{"compound": "hexagonal MoSeTe", "space_group": "P6̄m2, No. 187", "method": "PET-OMat-S+D3(BJ) (machine-learned potential)", "Hill-averaged shear modulus G_H [GPa]": 34.75, "VRH Young's modulus [GPa]": 86.21, "elastic stiffness constant C11 [GPa]": 146.7, "elastic stiffness constant C12 [GPa]": 43.72, "elastic stiffness constant C13 [GPa]": 19.63, "elastic stiffness constant C33 [GPa]": 74.53}
{"compound": "monoclinic TlNaSb₂S₄", "space_group": "C2/m, No. 12", "method": "PET-OMAD-S (machine-learned potential)", "Hill-averaged shear modulus G_H [GPa]": 18.85, "VRH Young's modulus [GPa]": 48.56, "Voigt-Reuss-Hill Poisson ratio ν_VRH": 0.288, "isotropic aggregate V_P [km/s]": 3.485, "v_t (polycrystal) [km/s]": 1.903, "θ_D^el [K]": 219.4}
{"compound": "orthorhombic SnBaO₃", "space_group": "Cmmm, No. 65", "system": "on the lattice of PbSnO3", "method": "PBE", "Hill-averaged shear modulus G_H [GPa]": 94.67, "VRH Young's modulus [GPa]": 234.2, "Voigt-Reuss-Hill Poisson ratio ν_VRH": 0.237, "isotropic aggregate V_P [km/s]": 6.252, "v_t (polycrystal) [km/s]": 3.670, "experimental value": "unstrained SnBaO3 (Pm-3m): shear modulus 99.9 GPa (polycrystal, 95% dense, ultrasonic pulse-echo); unstrained SnBaO3 (cubic, Pm-3m): Young's modulus 244 GPa (ceramic), Poisson's ratio 0.22 (ceramic), longitudinal speed of sound 6373 m/s (ceramic, ultrasonic pulse-echo), transverse speed of sound 3333 m/s (single crystal, 298 K)"}
{"compound": "RbCl", "space_group": "Fm-3m", "system": "on the lattice of KCl", "method": "PBEsol", "Hill-averaged shear modulus G_H [GPa]": 10.08, "VRH Young's modulus [GPa]": 27.56, "elastic stiffness constant C11 [GPa]": 84.60, "elastic stiffness constant C12 [GPa]": 9.65, "elastic stiffness constant C44 [GPa]": 2.35, "experimental value": "unstrained RbCl (NaCl structure, Fm-3m): Young's modulus 19.73 GPa (polycrystal, 298 K, Voigt-Reuss-Hill average of single-crystal constants, from single-crystal elastic constants); unstrained RbCl (cubic, Fm-3m): shear modulus 7.5 GPa (293 K, polycrystal average from single-crystal data)"}
{"compound": "tetragonal ordered Hg₀.₅Cd₀.₅Te", "space_group": "P4̄m2, No. 115", "method": "PBE", "Hill-averaged shear modulus G_H [GPa]": 13.03, "VRH Young's modulus [GPa]": 34.71, "elastic stiffness constant C11 [GPa]": 55.58, "elastic stiffness constant C12 [GPa]": 18.69, "elastic stiffness constant C13 [GPa]": 29.34, "elastic stiffness constant C33 [GPa]": 44.88}
{"compound": "orthorhombic ZrHf₃C₃O", "space_group": "Pmmm, No. 47", "method": "MACE-MPA-0 (machine-learned potential)", "Hill-averaged shear modulus G_H [GPa]": 162.0, "VRH Young's modulus [GPa]": 402.7, "Voigt-Reuss-Hill Poisson ratio ν_VRH": 0.243, "isotropic aggregate V_P [km/s]": 6.495, "v_t (polycrystal) [km/s]": 3.786, "θ_D^el [K]": 539.3}
{"compound": "hexagonal GaIn₂LuO₆", "space_group": "P6̄m2, No. 187", "system": "on the lattice of ScIn2GaO6", "method": "MACE-MPA-0 (machine-learned potential)", "Hill-averaged shear modulus G_H [GPa]": 58.97, "VRH Young's modulus [GPa]": 159.8, "elastic stiffness constant C11 [GPa]": 279.9, "elastic stiffness constant C12 [GPa]": 194.0, "elastic stiffness constant C13 [GPa]": 115.5, "elastic stiffness constant C33 [GPa]": 261.9}
{"compound": "2H-WS2", "space_group": "P63/mmc", "method": "rev-vdW-DF2", "Hill-averaged shear modulus G_H [GPa]": 43.61, "VRH Young's modulus [GPa]": 105.2, "elastic stiffness constant C11 [GPa]": 243.9, "elastic stiffness constant C12 [GPa]": 53.70, "elastic stiffness constant C13 [GPa]": 10.81, "experimental value": "WS2 (P63/mmc): Young's modulus 302.4 GPa (monolayer)"}
{"compound": "cubic GaLaLi₂", "space_group": "Fm3̄m, No. 225", "method": "MACE-MPA-0 (machine-learned potential)", "Hill-averaged shear modulus G_H [GPa]": 27.40, "VRH Young's modulus [GPa]": 69.98, "elastic stiffness constant C11 [GPa]": 88.62, "elastic stiffness constant C12 [GPa]": 34.07, "elastic stiffness constant C44 [GPa]": 27.49, "Voigt-Reuss-Hill Poisson ratio ν_VRH": 0.277}
{"compound": "zinc-blende GaP", "space_group": "F-43m", "method": "r2SCAN", "Hill-averaged shear modulus G_H [GPa]": 57.43, "VRH Young's modulus [GPa]": 142.0, "elastic stiffness constant C11 [GPa]": 141.0, "elastic stiffness constant C12 [GPa]": 63.85, "elastic stiffness constant C44 [GPa]": 74.97, "experimental value": "shear modulus 58 GPa (zincblende, isotropic polycrystal average), Young's modulus 142 GPa, C11 141.2 GPa (zincblende, single crystal, 300 K, n-type, 1-8e16 cm-3), C12 62.53 GPa (single crystal, 300 K), C44 70.33 GPa (single crystal, 300 K)"}
{"compound": "rock-salt ScN", "space_group": "Fm-3m", "method": "LAK", "Hill-averaged shear modulus G_H [GPa]": 171.9, "VRH Young's modulus [GPa]": 410.9, "elastic stiffness constant C11 [GPa]": 444.0, "elastic stiffness constant C12 [GPa]": 114.7, "elastic stiffness constant C44 [GPa]": 177.0}
{"compound": "tetragonal ordered InSb₀.₂As₀.₈", "space_group": "I4̄m2, No. 119", "method": "PET-OMat-S (machine-learned potential)", "Hill-averaged shear modulus G_H [GPa]": 23.50, "VRH Young's modulus [GPa]": 60.17, "elastic stiffness constant C11 [GPa]": 80.84, "elastic stiffness constant C12 [GPa]": 20.48, "elastic stiffness constant C13 [GPa]": 35.59, "elastic stiffness constant C33 [GPa]": 65.60}